Simulation summary

GeBiInTe4 (#119)
functional: DFT-LDA
remark: doubtful
DOS near E_F (about ±0.2 eV): 0.318 states/eV per atom

Sr2HfPbO6 (#225), 5 GPa
functional: GGA-PBEsol
unit-cell parameter a: 8.239 Å
crystal density: 7.802 g/cm3
average nearest-neighbor distance: 2.211 Å
average Pb-site bond length (6 nearest neighbors): 2.092 Å

epsilon-FeSi-type nickel monosilicide, under biaxial strain of -1.2% in the (001) plane
functional: CHGNet 0.3.0 (machine-learned potential)
volume: 11.5 Å^3/atom
lab value: unstrained NiSi (Pnma): volume 12.15 Å³/atom (diffraction)

LuVCd (#42)
functional: GGA-PBEsol
unit-cell parameter a: 4.859 Å
unit-cell parameter b: 4.875 Å
lattice parameter c: 10.31 Å
crystal density: 9.201 g/cm3
average nearest-neighbor distance: 2.890 Å

KNaGa2O4 (#2)
functional: HSE06@PBE
calculated energy band gap: 4.68 eV

TiTaSi2 (#47)
functional: GGA-PBE
E_f: -0.39 eV/atom

Si2GeO6 (C222)
functional: GGA-PBEsol
longest center-to-vertex distance in the Ge coordination polyhedron: 1.733 Å

CoNiSn2 (#51)
functional: DFT-LDA
DOS near E_F (about ±0.2 eV): 0.748 states/eV per atom
near-E_F spin polarization: -31.22 %
maximum spin magnetic moment on a single atom: 0.666 μ_B

TlNa2AgO2 (I4mm)
functional: GGA-PBE
directionally averaged hole effective mass (harmonic mean): 1.128 m_e

KScHf2O6 (P4/mmm)
functional: GGA-PBEsol
E_f: -3.07 eV/atom

t-tellurium
functional: r2SCAN meta-GGA
lowest optical phonon frequency at Γ (imaginary shown as negative): 82.11 1/cm

HgZn3Se4 (#8), in the HgZn3S4 lattice
functional: GGA-PBEsol
remark: doubtful: the cells may differ in a second way, such as a distortion that only some of them made, so their differences needn't come from the stated change
directionally averaged hole effective mass (harmonic mean): 0.515 m_e

SnGeS4 (#156)
functional: PBE+D3(BJ)
electron effective mass m*: 0.36 m_e

SrRu2As2 (#139)
functional: GGA-PBEsol
remark: without LO-TO splitting
ω_max(Γ): 280 1/cm

CdMn3Se4 (P-3m1), at 1.5 GPa
functional: PET-OMat-S (machine-learned potential)
volume: 19.9 Å^3/atom

CuAu-ordered Ga2AsSb, under biaxial strain of -2.4% in the (001) plane
functional: GGA-PBEsol
remark: without LO-TO splitting
ω_max(Γ): 253 1/cm

Ge3Si3N8 (#146)
functional: RPBE
remark: doubtful
directionally averaged hole effective mass (harmonic mean): 1.551 m_e

B2 cobalt aluminide
functional: r2SCAN meta-GGA
bulk modulus B: 202 GPa
lab value: bulk modulus 162 GPa

MgCdZn2S4 (#156)
functional: GGA-PBEsol
unit-cell parameter a: 3.912 Å
lattice parameter c: 12.89 Å
crystal density: 3.847 g/cm3
average nearest-neighbor distance: 2.362 Å
smallest first-neighbour distance of sulfur: 2.315 Å
longest center-to-vertex distance in the S coordination polyhedron: 2.511 Å

Ti3Pt3Ge2Si (#119), under biaxial strain of +4.5% in the (001) plane
functional: GGA-PBE
out-of-plane strain ε_⊥ for the (001) orientation: -4.910 %

tetragonal calcium titanate perovskite, under biaxial strain of +1% in the (001) plane
functional: GGA-PBE
unit-cell parameter a: 5.463 Å
lattice parameter c: 7.780 Å
crystal density: 3.888 g/cm3
average nearest-neighbor distance: 2.061 Å
smallest first-neighbour distance of calcium: 2.452 Å
longest center-to-vertex distance in the Ca coordination polyhedron: 2.732 Å
lab value: unstrained CaTiO3 (Pnma): density 3.98 g/cm³ (298 K); unstrained CaTiO3 (tetragonal, I4/mcm): a = 5.498, c = 7.783 Å (high-temperature phase, between 1498 and 1634 K)

chalcopyrite copper aluminum ditelluride
functional: PBE+D3
volume: 27.2 Å^3/atom

NiAg (#187)
functional: DFT-LDA
unit-cell parameter a: 2.657 Å
lattice parameter c: 4.304 Å
crystal density: 10.51 g/cm3
average nearest-neighbor distance: 2.643 Å

InGaSb2 (#216)
functional: GGA-PBEsol
configurational energy (R3m ordering taken as zero): 0.079 meV/atom